Calculated properties

| Crystal | Symmetry | Theory | Result | experiment |
|---|---|---|---|---|
| C<sub>14</sub>H<sub>10</sub>N<sub>2</sub> | P2<sub>1</sub>/c | r²SCAN+rVV10 | volume 9 Å³/atom | volume = 9.51 Å³/atom (296 K, diffraction) |
| KBaCrO₄ | Pnma, no. 62 | r²SCAN+U | hole mass (along b) 2.4 m_e; hole mass (along c) 4.1 m_e; hole mass (along a) 6.5 m_e | - |
| CaPd4Zn8 | I4/mmm | DFT (r2SCAN) | elastic constant (C11) 187 GPa; elastic constant (C12) 61.0 GPa; elastic constant (C13) 72.3 GPa; elastic constant (C33) 200 GPa; elastic constant (C44) 32.5 GPa; elastic constant (C66) 15.3 GPa | - |
| CaBiTaO<sub>6</sub> | P-31c | DFT (r2SCAN) | electrons per atom (filled shells, Bi 6s) 1.0; band centre from the valence band top (filled shells, Bi 6s) -8.32 eV; electrons per atom (filled shells, Bi 6p) 1.0; band centre from the valence band top (filled shells, Bi 6p) -3.80 eV; electrons per atom (filled shells, Ta 5d) 2.3; band centre from the valence band top (filled shells, Ta 5d) -3.14 eV | - |
| RbMnOsO6 | P312 | DFT (r2SCAN) | energy above hull 64 meV/atom; cohesive energy 4.78 eV/atom; density 5.09 g/cm³; formation energy with spin-orbit coupling -1.541 eV/atom | - |
| Sc<sub>2</sub>NiAl<sub>4</sub>Si<sub>2</sub> | I4/mmm | DFT (r2SCAN) | states at the Fermi level 0.32 per eV per atom | - |
| BaPt<sub>2</sub>Sb | R-3m | r²SCAN+rVV10 | volume 25 Å³/atom | - |
| H2SeBr6 | C2/c | r²SCAN+rVV10 | electron mass (at 4° from c) 2.6 m_e; electron mass (at 4° from the normal to the bc plane) 5.7 m_e; electron mass (along b) 11 m_e | - |